DFT results

compound & space group & case & method & V/N [Å³ per atom] & experiment \\
\hline
HgO$_4$Sn$_2$Zn & P4/nmm & - & PBE+D3(BJ) & 15.6 & - \\
N$_3$PW & Amm2 & - & PBEsol & 13.3 & - \\
Ga3AlN4 & Cm & -3% biaxial strain in the (010) plane & PBE & 11.0 & - \\
cubic perovskite calcium zirconium oxide & - & - & PBE & 14.2 & volume 12.99 Å³/atom (diffraction) \\